DFT results

| Crystal | Symmetry | Case | Method | Calculated E_g [eV] | experimental value |
|---|---|---|---|---|---|
| F1 I2 K1 Sn1 | No. 11 | -3% biaxial strain in the (001) plane | r2SCAN+D3(BJ) | 2.99 | - |
| B2 C2 Y1 | No. 140 | - | OFR2 | 0.00 | B2 C2 Y1 (P4/mbm): band gap 0 eV (a metal, no gap) |
| Cd2 Hg2 S1 Se2 Te1 | No. 38 | - | hybrid DFT (HSE06) | 0.33 | - |
| GeMoO4 | I41md | - | TASK | 0.00 | - |
| Cl2 H1 K3 | No. 164 | +1.5% uniaxial strain along [11-20] | hybrid DFT (HSE06) | 4.64 | - |
| Hg1 Nb1 Rh2 | No. 139 | -2% biaxial strain in the (001) plane | BEEF-vdW | 0.00 | - |
| Mo1 N2 Zn1 | No. 194 | +1.5% biaxial strain in the (10-10) plane | HSE12s | 0.78 | - |
| alpha-titanium | - | -2.4% biaxial strain in the (10-10) plane | hybrid DFT (HSE06) | 0.00 | unstrained Ti (P63/mmc): band gap 0 eV (a metal, no gap) |
| Ag3 N1 O3 Se1 | No. 161 | - | HLE17 | 1.42 | - |
| Ag1 Ca1 F6 Sc1 | No. 143 | - | hybrid DFT (HSE06) | 5.58 | - |
| C1 In1 Mo2 | No. 187 | - | hybrid DFT (HSE06) | 0.00 | - |
| As1 Rh1 Se1 | No. 198 | - | PBEsol+DMFT | 1.11 | - |